Calculated properties

[DFT-r2SCAN] monoclinic ZrO2 [P21/c]: volume per atom = 12 Å3/atom [lab value: volume 11.70 Å³/atom (diffraction)]
[DFT-PBEsol] Zr₃ReAl₃Si₂ [P6̄2m], uniaxial strain ε = +1% along [0001]: volume per atom = 17 Å3/atom
[DFT-PBEsol] In₄Al₂N₃As₃ [P3m1], P = 1.5 GPa: volume per atom = 19 Å3/atom
[DFT-r2SCAN] Ag₃CoCu₆Al₂ [Cm]: volume per atom = 13 Å3/atom
[MS-B86bl] FePtPd₂ [P3m1], parallel spins: volume per atom = 14 Å3/atom
[rev-vdW-DF2] BAl₅N₅Sb [P3m1]: volume per atom = 12 Å3/atom
[HSE06+D3] C8H10O4 [P21]: volume per atom = 8 Å3/atom [lab value: volume 8.64 Å³/atom (291 K, diffraction)]
[DFT-r2SCAN] LaCoInGaBi [P1]: volume per atom = 25 Å3/atom
[OFR2] K₂PdS₂ [Immm]: volume per atom = 24 Å3/atom
[DFT-PBEsol] Sr₂PdH₄ [I4/mmm]: volume per atom = 14 Å3/atom
[MACE-MPA-0 (machine-learned potential)] CrFe3Se4 [P-43m]: volume per atom = 19 Å3/atom
[DFT-PBEsol] PdRuF₆ [P312]: volume per atom = 12 Å3/atom
[DFT-PBEsol] CsFe₂Bi₂ [I4/mmm]: volume per atom = 25 Å3/atom
[DFT-PBEsol] ordered Hf₀.₅Zr₀.₅Nb₃N₄ [Fmmm]: volume per atom = 11 Å3/atom
[DFT-PBEsol] ordered Mg₀.₅Zn₀.₅Pt₃ [Fm3̄m], -1.6% equibiaxial strain in (111): volume per atom = 14 Å3/atom
[r2SCAN+D3(BJ)] UO₂H₂ [R3̄m]: volume per atom = 15 Å3/atom